When InFe5S8 [C2/m] is calculated with DFT-PBEsol, the density is 5.257 g/cm³, the mean distance to the nearest neighbour is 2.270 Å, the lattice constant a is 16.45 Å, the lattice constant b is 3.290 Å, the lattice constant c is 7.811 Å and the β of the conventional cell is 103.6 °. We ran HSE06+D3 on Bi2S2ICl [P3m1] and found that its density is 5.734 g/cm³, its mean distance to the nearest neighbour is 2.834 Å, its lattice constant a is 4.086 Å, its lattice constant c is 25.82 Å and its mean distance from the S site to its 3 nearest neighbours is 2.721 Å. We ran DFT-r2SCAN on La2FeTe (lanthanum iron telluride) [R-3m] and found that its density is 6.050 g/cm³, its mean distance to the nearest neighbour is 3.130 Å, its lattice constant a is 4.259 Å, its lattice constant c is 24.18 Å and its mean distance from the Fe site to its 6 nearest neighbours is 3.080 Å. We ran DFT-r2SCAN on B2 VMn and found that its density is 7.544 g/cm³, its mean distance to the nearest neighbour is 2.474 Å, its lattice constant a is 2.856 Å and its mean distance from the V site to its 8 nearest neighbours is 2.474 Å. Measurements on it find a = 2.904 Å (powder, X-ray Debye-Scherrer). We ran DFT-r2SCAN on GeTe [P63/mmc] and found that its density is 6.107 g/cm³, its mean distance to the nearest neighbour is 3.011 Å, its lattice constant a is 4.157 Å, its lattice constant c is 7.275 Å and its mean distance from the Ge site to its 6 nearest neighbours is 3.011 Å. In the lab, GeTe (rhombohedral, R3m) shows a density of 6.18 g/cm³ (300 K). When Nb (niobium) [Im-3m] (biaxially strained by -1.6% in the (110) plane) is calculated with DFT-r2SCAN, the density is 8.640 g/cm³, the mean distance to the nearest neighbour is 2.813 Å, the shortest distance from Nb to its first shell of neighbours is 2.813 Å, the longest distance from Nb to its first shell of neighbours is 2.892 Å and the strain normal to the (110) plane is 2.492 %. As measured, unstrained Nb (Im-3m) has a density of 8.57 g/cm³ (at STP). We ran DFT-PBEsol on Hg3BeTeSe3 [Cm] and found that its density is 7.522 g/cm³, its mean distance to the nearest neighbour is 2.481 Å, its lattice constant a is 15.75 Å, its lattice constant b is 4.207 Å, its lattice constant c is 7.318 Å and its β of the conventional cell is 117.4 °. We ran DFT-r2SCAN on Ca2HfMoO6 (calcium hafnium molybdenum oxide) [Fm-3m] and found that its density is 5.844 g/cm³, its mean distance to the nearest neighbour is 2.147 Å, its lattice constant a is 8.001 Å and its mean distance from the Ca site to its 12 nearest neighbours is 2.829 Å. When B1 cadmium selenide (under uniaxial strain of -1.5% in the [001] direction) is calculated with DFT-r2SCAN, the density is 6.942 g/cm³, the mean distance to the nearest neighbour is 2.803 Å, the shortest distance from Cd to its first shell of neighbours is 2.803 Å, the longest distance from Cd to its first shell of neighbours is 2.858 Å and the mean transverse strain is 0.428 %. Experiment gives unstrained CdSe (cadmoselite, wurtzite type, P63mc) a density of 5.66 g/cm³ (X-ray density). We ran DFT-PBEsol on TlRbLa2O4 (thallium rubidium lanthanum oxide) [P-6m2] and found that its density is 6.913 g/cm³, its mean distance to the nearest neighbour is 2.560 Å, its lattice constant a is 3.705 Å, its lattice constant c is 12.76 Å and its mean distance from the Tl site to its 6 nearest neighbours is 2.931 Å. When CaFeAuSi2 (calcium iron gold silicide) [I-4m2] is calculated with DFT-PBEsol (remark: not the ground state), the density is 6.937 g/cm³, the mean distance to the nearest neighbour is 2.557 Å, the lattice constant a is 4.088 Å, the lattice constant c is 9.999 Å and the mean distance from the Au site to its 4 nearest neighbours is 2.421 Å. When HfNiGe (hafnium nickel germanide) [P-62m] is calculated with DFT-r2SCAN, the density is 11.35 g/cm³, the mean distance to the nearest neighbour is 2.539 Å, the lattice constant a is 6.428 Å, the lattice constant c is 3.801 Å and the shortest distance from Ni to another atom is 2.455 Å.